First-principles data

crystal, space group, lab value, method, remark, result
Ni1 Rh4 Y1, #65, -, SevenNet-l3i5 (machine-learned potential), -, "G_H 62.15 GPa; modulus of elasticity (Hill average) 167.3 GPa; max. Γ phonon freq. (computed cell) 265.2 cm-1; Poisson's ratio (Hill) 0.346; speed of sound (longitudinal, polycrystalline) 5.327 km/s; polycrystalline transverse sound velocity 2.584 km/s"
Li2 Nb1 O6 Ta1, #146, -, PBEsol, -, G_H 76.83 GPa; modulus of elasticity (Hill average) 190.2 GPa; elastic modulus C11 213.8 GPa; elastic modulus C12 56.65 GPa; elastic modulus C13 75.57 GPa; elastic modulus C33 252.4 GPa
C3 Ge1 Si4 Sn2, #8, -, MACE-MPA-0 (machine-learned potential), doubtful: it relaxed to a cell whose proportions differ from the given one's by over 8%, "G_H 37.29 GPa; modulus of elasticity (Hill average) 98.52 GPa; max. Γ phonon freq. (computed cell) 611.5 cm-1; E_mix (ref. SnGe₂Si₂ and SnC₂Si₂, both Cm) -50.91 meV/atom; Poisson's ratio (Hill) 0.321; speed of sound (longitudinal, polycrystalline) 5.474 km/s"
Ge3 Si7, #44, -, GFN1-xTB (tight binding), -, G_H 42.54 GPa; modulus of elasticity (Hill average) 108.5 GPa
half-Heusler lithium zinc arsenide, -, -, PET-OMAD-S (machine-learned potential), -, G_H 41.41 GPa; modulus of elasticity (Hill average) 100.2 GPa; elastic modulus C11 103.2 GPa; elastic modulus C12 34.68 GPa; elastic modulus C44 46.98 GPa; Poisson's ratio (Hill) 0.210
Co4 Ge2 Hf1 Si2 Zr1, #38, -, MACE-MPA-0 (machine-learned potential), -, "G_H 80.35 GPa; modulus of elasticity (Hill average) 208.5 GPa; max. Γ phonon freq. (computed cell) 407.6 cm-1; E_mix (ref. Co₄HfZrSi₄ and Co₄HfZrGe₄, both Cmmm) 0.99 meV/atom"
Cd4 Hg4 S1 Se4 Te3, #44, -, Stillinger-Weber (force field), -, "G_H 21.41 GPa; modulus of elasticity (Hill average) 56.10 GPa; max. Γ phonon freq. (computed cell) 324.2 cm-1; E_mix (ref. HgCdSeTe and HgCdSeS, both Pmm2) 9.713 meV/atom"
Sn3Pb3Ge6Si8, Pm, -, PET-MAD-S 1.6 (machine-learned potential), -, "G_H 31.34 GPa; modulus of elasticity (Hill average) 79.86 GPa; max. Γ phonon freq. (computed cell) 459.1 cm-1; E_mix (ref. Sn₃Ge₃Si₄ and Pb₃Ge₃Si₄, both Cm) 0.048 meV/atom; Poisson's ratio (Hill) 0.274; speed of sound (longitudinal, polycrystalline) 4.397 km/s"
Ge1 Si3 W2, #38, -, SevenNet-0 (machine-learned potential), -, "G_H 57.33 GPa; modulus of elasticity (Hill average) 156.4 GPa; Poisson's ratio (Hill) 0.364; speed of sound (longitudinal, polycrystalline) 5.110 km/s; polycrystalline transverse sound velocity 2.362 km/s; θ_D from the mean sound velocity 327.7 K"
Ge1 N8 Si4 Zr1, #12, -, PET-OMAD-S (machine-learned potential), -, G_H 174.6 GPa; modulus of elasticity (Hill average) 426.7 GPa; max. Γ phonon freq. (computed cell) 910.7 cm-1
Ge4 Si4 Ta1 Ti2 Zr1, #21, -, PET-OMAD-S (machine-learned potential), -, "G_H 97.87 GPa; modulus of elasticity (Hill average) 235.8 GPa; max. Γ phonon freq. (computed cell) 376.5 cm-1; E_mix (ref. TiTaGe₂Si₂ and TiZrGe₂Si₂, both F222) -3.217 meV/atom; Poisson's ratio (Hill) 0.205; speed of sound (longitudinal, polycrystalline) 6.161 km/s"
Si3 Sn1, #42, -, PET-OMAD-S (machine-learned potential), -, "G_H 29.66 GPa; modulus of elasticity (Hill average) 77.41 GPa; Poisson's ratio (Hill) 0.305; calculated Vickers hardness (empirical relation) 4.479 GPa; speed of sound (longitudinal, polycrystalline) 5.542 km/s; polycrystalline transverse sound velocity 2.936 km/s"
cubic GeTe, Fm-3m, "GeTe (R3m): shear modulus 23.4 GPa (ultrasonic pulse-echo time of flight); GeTe (rhombohedral, R3m): Young's modulus 58.5 GPa (ceramic, 300 K, derived from ultrasonic sound velocities)", PBEsol, -, G_H 48.00 GPa; modulus of elasticity (Hill average) 112.8 GPa; elastic modulus C11 181.5 GPa; elastic modulus C12 -3.76 GPa; elastic modulus C44 29.90 GPa
K5 Sb3 Sr2, #139, -, PBEsol, -, G_H 10.60 GPa; modulus of elasticity (Hill average) 26.41 GPa; elastic modulus C11 32.76 GPa; elastic modulus C12 11.55 GPa; elastic modulus C13 10.50 GPa; elastic modulus C33 26.44 GPa
In2Te5, I4/m, -, PET-OMat-S (machine-learned potential), -, G_H 14.29 GPa; modulus of elasticity (Hill average) 32.53 GPa; elastic modulus C11 30.03 GPa; elastic modulus C12 -4.12 GPa; elastic modulus C13 11.68 GPa; elastic modulus C33 54.70 GPa
LaYRh6B2, P4/mmm, -, PBE, -, G_H 73.55 GPa; modulus of elasticity (Hill average) 193.4 GPa; elastic modulus C11 313.2 GPa; elastic modulus C12 104.0 GPa; elastic modulus C13 105.0 GPa; elastic modulus C33 310.3 GPa
Al1 Ga2 Li3 O6, #12, -, MACE-MPA-0 (machine-learned potential), -, "G_H 124.5 GPa; modulus of elasticity (Hill average) 302.4 GPa; max. Γ phonon freq. (computed cell) 721.7 cm-1; E_mix (ref. LiGaO₂ and LiAlO₂, both P4/mmm) 4.036 meV/atom"
Co1 Mn1 Pd2, #47, -, PET-OMat-S (machine-learned potential), -, G_H 63.43 GPa; modulus of elasticity (Hill average) 163.6 GPa
Al4 Ga1 In1 N6, #6, -, PET-MAD-S 1.6 (machine-learned potential), -, "G_H 110.8 GPa; modulus of elasticity (Hill average) 278.8 GPa; max. Γ phonon freq. (computed cell) 801.1 cm-1; E_mix (ref. InGa₅N₆ and InAl₅N₆, both Pm) -2.195 meV/atom; Poisson's ratio (Hill) 0.258; calculated Vickers hardness (empirical relation) 16.74 GPa"
HgZnTeSe, P3m1, -, PBE, doubtful, G_H 14.39 GPa; modulus of elasticity (Hill average) 38.59 GPa; elastic modulus C11 55.49 GPa; elastic modulus C12 33.37 GPa; elastic modulus C13 26.81 GPa; elastic modulus C33 82.28 GPa
In4 S5 Se1, #5, -, PBE, doubtful, "G_H 20.41 GPa; modulus of elasticity (Hill average) 55.34 GPa; Poisson's ratio (Hill) 0.356; speed of sound (longitudinal, polycrystalline) 4.300 km/s; polycrystalline transverse sound velocity 2.035 km/s; θ_D from the mean sound velocity 237.9 K"
Br3 Mg2 P1 Sn1, #123, -, MACE-MPA-0 (machine-learned potential), -, G_H 19.17 GPa; modulus of elasticity (Hill average) 48.66 GPa; elastic modulus C11 82.47 GPa; elastic modulus C12 19.63 GPa; elastic modulus C13 16.09 GPa; elastic modulus C33 54.82 GPa
Al1 Au1 Ni2 Sb2, #160, -, MACE-MPA-0 (machine-learned potential), -, G_H 30.56 GPa; modulus of elasticity (Hill average) 83.05 GPa; elastic modulus C11 135.0 GPa; elastic modulus C12 75.07 GPa; elastic modulus C13 80.29 GPa; elastic modulus C33 140.8 GPa
Ba4TeSe3, Pm-3m, -, MACE-MPA-0+D3(BJ) (machine-learned potential), -, "G_H 23.52 GPa; modulus of elasticity (Hill average) 59.03 GPa; max. Γ phonon freq. (computed cell) 130.3 cm-1; E_mix (ref. BaTe and BaSe, both Fm3̄m) 29.67 meV/atom; Poisson's ratio (Hill) 0.255; speed of sound (longitudinal, polycrystalline) 3.767 km/s"
C1 Cr6 N3 Ti2, #5, -, MACE-MPA-0 (machine-learned potential), -, "G_H 73.33 GPa; modulus of elasticity (Hill average) 191.5 GPa; max. Γ phonon freq. (computed cell) 613.1 cm-1; E_mix (ref. Ti₈CN₃ and Cr₈CN₃, both C222) -29.78 meV/atom; Poisson's ratio (Hill) 0.306; speed of sound (longitudinal, polycrystalline) 6.475 km/s"
In2 P1 Sb1, #160, -, PET-OMAD-S (machine-learned potential), -, G_H 21.45 GPa; modulus of elasticity (Hill average) 56.28 GPa; elastic modulus C11 81.70 GPa; elastic modulus C12 32.83 GPa; elastic modulus C13 31.84 GPa; elastic modulus C33 93.11 GPa
Bi1 Sb3 Se2 Te4, #8, -, MACE-MPA-0 (machine-learned potential), -, "G_H 10.01 GPa; modulus of elasticity (Hill average) 25.31 GPa; Poisson's ratio (Hill) 0.264; speed of sound (longitudinal, polycrystalline) 2.251 km/s; polycrystalline transverse sound velocity 1.274 km/s; θ_D from the mean sound velocity 130.9 K"
ZnSnO3, C2/m, -, rigid-ion Morse (force field), -, G_H 55.36 GPa; modulus of elasticity (Hill average) 147.8 GPa
As3 Bi2 Sb1, #8, -, SevenNet-l3i5 (machine-learned potential), -, "G_H 9.73 GPa; modulus of elasticity (Hill average) 25.99 GPa; max. Γ phonon freq. (computed cell) 199.4 cm-1; E_mix (ref. SbAs and BiAs, both C2/m) 0.186 meV/atom"
InGaAl2O6, Cm, -, MACE-MPA-0 (machine-learned potential), -, "G_H 70.76 GPa; modulus of elasticity (Hill average) 183.4 GPa; max. Γ phonon freq. (computed cell) 744.2 cm-1; Poisson's ratio (Hill) 0.296; speed of sound (longitudinal, polycrystalline) 7.008 km/s; polycrystalline transverse sound velocity 3.772 km/s"
In4Al4As3PSb4, R3m, -, SevenNet-l3i5+D3(BJ) (machine-learned potential), -, G_H 20.63 GPa; modulus of elasticity (Hill average) 55.16 GPa; elastic modulus C11 84.21 GPa; elastic modulus C12 40.21 GPa; elastic modulus C13 40.02 GPa; elastic modulus C33 100.4 GPa
K8 S1 Se3, #221, -, PET-OMat-S+D3(BJ) (machine-learned potential), -, "G_H 6.96 GPa; modulus of elasticity (Hill average) 18.32 GPa; max. Γ phonon freq. (computed cell) 162.3 cm-1; E_mix (ref. K₂Se and K₂S, both Fm3̄m) 2.113 meV/atom; Poisson's ratio (Hill) 0.317; speed of sound (longitudinal, polycrystalline) 3.396 km/s"